Calculated properties

Compound	Symmetry	Method	Remark	Result	measured
orthorhombic LuLaS3	Cmcm, #63	MACE-MPA-0 (machine-learned potential)	-	shear modulus (Hill average) 35.63 GPa; Young's modulus (Hill average) 91.86 GPa; Poisson's ratio (Hill average) 0.289; longitudinal speed of sound in a polycrystal 4.556 km/s; transverse speed of sound in a polycrystal 2.482 km/s; elastic Debye temperature 287.6 K	-
tetragonal Al2ZnAuLa	I-4m2, #119	PET-MAD-S 1.6 (machine-learned potential)	-	shear modulus (Hill average) 37.97 GPa; Young's modulus (Hill average) 99.44 GPa; elastic constant C11 140.2 GPa; elastic constant C12 38.29 GPa; elastic constant C13 74.71 GPa; elastic constant C33 131.6 GPa	-
cubic Rh3W	Pm-3m, #221	PET-OMat-S (machine-learned potential)	-	shear modulus (Hill average) 147.7 GPa; Young's modulus (Hill average) 376.1 GPa; elastic constant C11 415.7 GPa; elastic constant C12 206.2 GPa; elastic constant C44 186.0 GPa; Poisson's ratio (Hill average) 0.273	-
rock salt ScSb	Fm-3m, #225	PET-OMAD-S (machine-learned potential)	-	shear modulus (Hill average) 36.36 GPa; Young's modulus (Hill average) 92.57 GPa; elastic constant C11 166.9 GPa; elastic constant C12 18.55 GPa; elastic constant C44 21.57 GPa; Poisson's ratio (Hill average) 0.273	-
cubic Cu4InLi	F-43m, #216	PET-OMAD-S (machine-learned potential)	-	shear modulus (Hill average) 37.60 GPa; Young's modulus (Hill average) 99.97 GPa; elastic constant C11 135.2 GPa; elastic constant C12 78.95 GPa; elastic constant C44 45.68 GPa; Poisson's ratio (Hill average) 0.329	-
monoclinic Nb2Se3	P2_1/m, #11	PET-OMAD-S (machine-learned potential)	-	shear modulus (Hill average) 39.39 GPa; Young's modulus (Hill average) 102.0 GPa; Poisson's ratio (Hill average) 0.295; longitudinal speed of sound in a polycrystal 4.353 km/s; transverse speed of sound in a polycrystal 2.348 km/s; elastic Debye temperature 289.2 K	Debye temperature = 223 K (monoclinic, Mo2S3 type, single crystal, calorimetric, relaxation calorimetry)
monoclinic Hg5S4Se	Cm, #8	Stillinger-Weber (force field)	-	shear modulus (Hill average) 22.99 GPa; Young's modulus (Hill average) 61.67 GPa; Poisson's ratio (Hill average) 0.341; longitudinal speed of sound in a polycrystal 3.493 km/s; transverse speed of sound in a polycrystal 1.714 km/s; elastic Debye temperature 194.2 K	-
Ge3Si11	R3m	PET-OMAD-S (machine-learned potential)	-	shear modulus (Hill average) 48.21 GPa; Young's modulus (Hill average) 121.2 GPa; elastic constant C11 155.4 GPa; elastic constant C12 51.77 GPa; elastic constant C13 42.61 GPa; elastic constant C33 163.8 GPa	-
orthorhombic SnBa2OS3	Immm, #71	PBEsol+U	-	shear modulus (Hill average) 30.22 GPa; Young's modulus (Hill average) 78.32 GPa; Poisson's ratio (Hill average) 0.296; longitudinal speed of sound in a polycrystal 4.535 km/s; transverse speed of sound in a polycrystal 2.441 km/s	-
C2HgN2Te2	P21/c	PET-MAD-S 1.6+D3(BJ) (machine-learned potential)	doubtful: it relaxed to a cell whose proportions differ from the given one's by over 8%	shear modulus (Hill average) 5.51 GPa; Young's modulus (Hill average) 14.65 GPa; Poisson's ratio (Hill average) 0.331	-
tetragonal In3AgAs2Se2	P-4m2, #115	DFT-r2SCAN	-	shear modulus (Hill average) 19.63 GPa; Young's modulus (Hill average) 52.52 GPa; elastic constant C11 89.23 GPa; elastic constant C12 28.85 GPa; elastic constant C13 44.92 GPa; elastic constant C33 70.36 GPa	-
tetragonal IrRuCaSi2	I-4m2, #119	MACE-MPA-0 (machine-learned potential)	-	shear modulus (Hill average) 67.21 GPa; Young's modulus (Hill average) 169.3 GPa; elastic constant C11 228.0 GPa; elastic constant C12 96.59 GPa; elastic constant C13 62.85 GPa; elastic constant C33 172.5 GPa	-
GaAl3As4	I-42m	DFT-PBEsol	-	shear modulus (Hill average) 40.19 GPa; Young's modulus (Hill average) 101.5 GPa; elastic constant C11 108.1 GPa; elastic constant C12 53.24 GPa; elastic constant C13 53.24 GPa	-
Ca3Mg2Cu2P4	P-3m1	MACE-MPA-0 (machine-learned potential)	-	shear modulus (Hill average) 45.07 GPa; Young's modulus (Hill average) 110.8 GPa; elastic constant C11 143.2 GPa; elastic constant C12 47.24 GPa; elastic constant C13 36.36 GPa; elastic constant C33 98.82 GPa	-
hexagonal ZrHfCTe	P-6m2, #187	PET-OMAD-S (machine-learned potential)	-	shear modulus (Hill average) 93.12 GPa; Young's modulus (Hill average) 229.1 GPa; elastic constant C11 246.5 GPa; elastic constant C12 79.68 GPa; elastic constant C13 89.06 GPa; elastic constant C33 266.5 GPa	-
rhombohedral MgPbC2O6	R-3, #148	BLYP	-	shear modulus (Hill average) 33.11 GPa; Young's modulus (Hill average) 86.94 GPa; elastic constant C11 167.2 GPa; elastic constant C12 62.70 GPa; elastic constant C13 51.84 GPa	-
cotunnite-type CaH2	Pnma, #62	PET-OMAD-S (machine-learned potential)	-	shear modulus (Hill average) 31.94 GPa; Young's modulus (Hill average) 78.39 GPa; Poisson's ratio (Hill average) 0.227; longitudinal speed of sound in a polycrystal 6.651 km/s; transverse speed of sound in a polycrystal 3.950 km/s; elastic Debye temperature 578.9 K	-
monoclinic Ga2Au2P2SbAs	P2, #3	PET-OMAD-S (machine-learned potential)	-	shear modulus (Hill average) 18.48 GPa; Young's modulus (Hill average) 51.11 GPa; Poisson's ratio (Hill average) 0.383; longitudinal speed of sound in a polycrystal 3.636 km/s; transverse speed of sound in a polycrystal 1.586 km/s; elastic Debye temperature 189.2 K	-
tetragonal MoTi3	P4/nmm, #129	EAM (force field)	doubtful: the cell is unstable against strain in DFT	shear modulus (Hill average) 55.75 GPa; Young's modulus (Hill average) 147.4 GPa; elastic constant C11 190.4 GPa; elastic constant C12 116.8 GPa; elastic constant C13 121.3 GPa; elastic constant C33 153.9 GPa	-
tetragonal NiNbSi	P4/nmm, #129	MACE-MPA-0 (machine-learned potential)	-	shear modulus (Hill average) 97.02 GPa; Young's modulus (Hill average) 251.9 GPa; elastic constant C11 278.1 GPa; elastic constant C12 176.0 GPa; elastic constant C13 154.3 GPa; elastic constant C33 350.0 GPa	-
rhombohedral MgTe	R3m, #160	DFT-PBEsol	-	shear modulus (Hill average) 11.37 GPa; Young's modulus (Hill average) 30.90 GPa; elastic constant C11 53.13 GPa; elastic constant C12 30.48 GPa; elastic constant C13 26.03 GPa	-
orthorhombic Ti2BaCaO6	Amm2, #38	DFT-r2SCAN	-	shear modulus (Hill average) 57.75 GPa; Young's modulus (Hill average) 144.9 GPa; transverse speed of sound in a polycrystal 3.448 km/s; elastic Debye temperature 489.8 K	-
tetragonal AlInBeTe4	I-4, #82	MACE-MPA-0 (machine-learned potential)	-	shear modulus (Hill average) 19.58 GPa; Young's modulus (Hill average) 49.81 GPa; elastic constant C11 50.67 GPa; elastic constant C12 24.86 GPa; elastic constant C13 30.62 GPa; elastic constant C33 56.46 GPa	-
tetragonal TiLi2MgSe4	I-4, #82	PET-MAD-S 1.6 (machine-learned potential)	-	shear modulus (Hill average) 10.87 GPa; Young's modulus (Hill average) 29.34 GPa; elastic constant C11 43.05 GPa; elastic constant C12 24.94 GPa; elastic constant C13 28.89 GPa; elastic constant C33 41.64 GPa	-